Computed values

1. rhombohedral ordered Mg0.2Zn0.8O (R3m, #160), Cl dopant on an O site (Cl(O)) (site 2 of 5), substitution level 1/20: PBEsol calculated width of the largest electronic gap close to E_F 0.765 eV, calculated HOMO-LUMO gap 0.000 eV [lab value: Mg0.2Zn0.8O (alloy, wurtzite, P63mc): optical gap 3.75 eV (film, 300 K, nominal composition, Mg fraction 0.1725 by EDX, Tauc plot of absorption)]
2. pyroxene-type BiGaO3, Zr dopant on a Bi site (Zr(Bi)), substitution level 1/8: DD-r2SCANH (remark: doubtful) calculated width of the largest electronic gap close to E_F 1.757 eV
3. open-framework Si (Si24), Nb substitutional (Nb(Si)) (site 2 of 3), substitution level 1/36: HSE06 calculated width of the largest electronic gap close to E_F 0.717 eV, calculated HOMO-LUMO gap 0.717 eV, total magnetic moment per cell 1 μB, largest local magnetic moment (spin contribution) 0.664 μB [lab value: undoped Si (Cmcm): band gap 1.29 eV (powder, optical absorption edge)]
4. HgTl2SnI4 (C2/m), Mg substituting for Tl, 8.33% Mg: HSE06 calculated width of the largest electronic gap close to E_F 2.283 eV, calculated HOMO-LUMO gap 0.000 eV
5. monoclinic ZnC4H4O4 (C2, #5), neutral vacancy on the O sublattice (V(O)) (site 2 of 2), 52-atom simulation cell: LDA calculated width of the largest electronic gap close to E_F 2.896 eV, calculated HOMO-LUMO gap 2.896 eV
6. tetragonal Ga2S2Te (I41md, #109): DD-r2SCANH calculated width of the largest electronic gap close to E_F 3.515 eV, calculated HOMO-LUMO gap 3.515 eV
7. alpha-SnS (Pnma), Br substituting for S, 1 in 16: HSE06 calculated width of the largest electronic gap close to E_F 1.172 eV, calculated HOMO-LUMO gap 0.000 eV [lab value: undoped SnS (Pnma): band gap 1.06 eV (single crystal, XPS and inverse photoemission)]
8. trigonal Ga6As5Sb (P3m1, #156): HSE06 calculated width of the largest electronic gap close to E_F 0.403 eV, calculated HOMO-LUMO gap 0.403 eV
9. monoclinic In2Si2O7 (C2/m, #12): GW (G0W0@r2SCAN) calculated width of the largest electronic gap close to E_F 5.253 eV, calculated HOMO-LUMO gap 5.253 eV
10. rhombohedral ordered Hg0.25Zn0.75S (R3m, #160): HSE06 calculated width of the largest electronic gap close to E_F 1.377 eV, calculated HOMO-LUMO gap 1.377 eV
11. willemite-II Si3N4 (I-43d, #220): PBEsol calculated width of the largest electronic gap close to E_F 3.931 eV, calculated HOMO-LUMO gap 3.931 eV [lab value: Si3N4 (amorphous): band gap 5.0 eV (298 K)]
12. orthorhombic AsS (P212121, #19): r2SCAN+D3(BJ) calculated width of the largest electronic gap close to E_F 1.907 eV, calculated HOMO-LUMO gap 1.907 eV [lab value: AsS (realgar, P21/c): band gap 2.5 eV]
13. MgCd2ZnTe4 (Pm), Al substituting for Zn, 1 in 4: HSE06 calculated width of the largest electronic gap close to E_F 1.557 eV, calculated HOMO-LUMO gap 0.000 eV
14. orthorhombic MgSiN2 (Pna21): HSE06+SOC calculated width of the largest electronic gap close to E_F 5.555 eV, calculated HOMO-LUMO gap 5.555 eV [lab value: band gap 5.6 eV (wurtzite-type superstructure, orthorhombic, powder, X-ray absorption and emission spectroscopy)]
15. alpha-PbO2-type SnO2, Cu dopant on a Sn site (Cu(Sn)), substitution level 1/16: HSE06 calculated width of the largest electronic gap close to E_F 1.154 eV, calculated HOMO-LUMO gap 1.154 eV, total magnetic moment per cell 1 μB, largest local magnetic moment (spin contribution) 0.571 μB [lab value: SnO2 (Pbcn): band gap 3.74 eV (film, optical transmission)]
16. monoclinic YNbO4, In dopant on an Y site (In(Y)), substitution level 1/4: sX-LDA calculated width of the largest electronic gap close to E_F 4.547 eV, calculated HOMO-LUMO gap 4.547 eV [lab value: undoped YNbO4 (C2/c): band gap 4.1 eV (powder, absorption edge and luminescence excitation)]
17. CuBC4N4 (P-43m), Pb substituting for Cu, 1 in 4: PBEsol calculated width of the largest electronic gap close to E_F 1.856 eV, calculated HOMO-LUMO gap 0.505 eV
18. InGa4Al3P8 (P-42m): PBEsol+D3(BJ) calculated width of the largest electronic gap close to E_F 1.469 eV, calculated HOMO-LUMO gap 1.469 eV
19. rhombohedral CsPbF3 (R3c, #161), neutral vacancy on the F sublattice (V(F)), 30-atom simulation cell: HSE06 calculated width of the largest electronic gap close to E_F 2.281 eV, calculated HOMO-LUMO gap 1.131 eV, total magnetic moment per cell 1 μB, largest local magnetic moment (spin contribution) 0.254 μB
20. monoclinic SnH2F2 (P21, #4), In dopant on a Sn site (In(Sn)), substitution level 1/6: LDA calculated width of the largest electronic gap close to E_F 2.227 eV, calculated HOMO-LUMO gap 0.295 eV
21. monoclinic BeV2O6 (C2, #5): HSE06 calculated width of the largest electronic gap close to E_F 4.024 eV, calculated HOMO-LUMO gap 4.024 eV
22. orthorhombic Rb2Mg3GeP4 (C222, #21): PBEsol+D3(BJ) calculated width of the largest electronic gap close to E_F 0.856 eV, calculated HOMO-LUMO gap 0.856 eV
23. 1T-TiS2, Pb dopant on a Ti site (Pb(Ti)), substitution level 1/9: vdW-DF2 calculated width of the largest electronic gap close to E_F 0.239 eV, calculated HOMO-LUMO gap 0.000 eV [lab value: undoped TiS2 (P-3m1): band gap 0.2 eV (approximate, degenerate semiconductor)]
24. monoclinic Ga2Al2As3Sb (Cm, #8), Te dopant on a Sb site (Te(Sb)) (site 2 of 2), substitution level 1/6: PBEsol (remark: doubtful) calculated width of the largest electronic gap close to E_F 0.234 eV
25. lacroixite (NaAlPO4F), neutral antisite Al on the P sublattice (Al(P)), 48-atom simulation cell: HSE06 calculated width of the largest electronic gap close to E_F 5.570 eV, calculated HOMO-LUMO gap 1.579 eV, total magnetic moment per cell 2 μB, largest local magnetic moment (spin contribution) 0.757 μB
26. beta-Ba2TiO4, Br dopant on an O site (Br(O)) (site 1 of 4), substitution level 1/16: M05 calculated width of the largest electronic gap close to E_F 3.666 eV, calculated HOMO-LUMO gap 2.411 eV, total magnetic moment per cell 1 μB, largest local magnetic moment (spin contribution) 0.583 μB
27. monoclinic Al2Te2ClI (Cm, #8), neutral vacancy on the Cl sublattice (V(Cl)), 36-atom simulation cell: HSE06+D3(BJ) calculated width of the largest electronic gap close to E_F 1.554 eV, calculated HOMO-LUMO gap 1.554 eV, total magnetic moment per cell 1 μB, largest local magnetic moment (spin contribution) 0.206 μB
28. Engel's salt (KMgH9C2O10): HSE06 calculated width of the largest electronic gap close to E_F 6.770 eV, calculated HOMO-LUMO gap 6.770 eV
29. trigonal Cd5HgS3Se3 (P3m1, #156), neutral vacancy on the S sublattice (V(S)) (site 3 of 3), 36-atom simulation cell: HSE06@PBE calculated width of the largest electronic gap close to E_F 1.343 eV, calculated HOMO-LUMO gap 1.343 eV
30. orthorhombic HfSnO4 (Pmmm, #47), La dopant on a Hf site (La(Hf)) (site 2 of 2), substitution level 1/4: r2SCANh (remark: doubtful: the run may have ended in a false, metastable or unconverged electronic or spin state) calculated width of the largest electronic gap close to E_F 2.856 eV, total magnetic moment per cell 0.250 μB, largest local magnetic moment (spin contribution) 0.034 μB
31. triclinic HPb2PF10 (P-1, #2), Ge dopant on a Pb site (Ge(Pb)), substitution level 1/4: DD-RSH-CAM calculated width of the largest electronic gap close to E_F 8.339 eV, calculated HOMO-LUMO gap 8.339 eV
32. orthorhombic Cd2Hg2STe3 (Pmm2, #25): r2SCAN0 calculated width of the largest electronic gap close to E_F 1.475 eV, calculated HOMO-LUMO gap 1.475 eV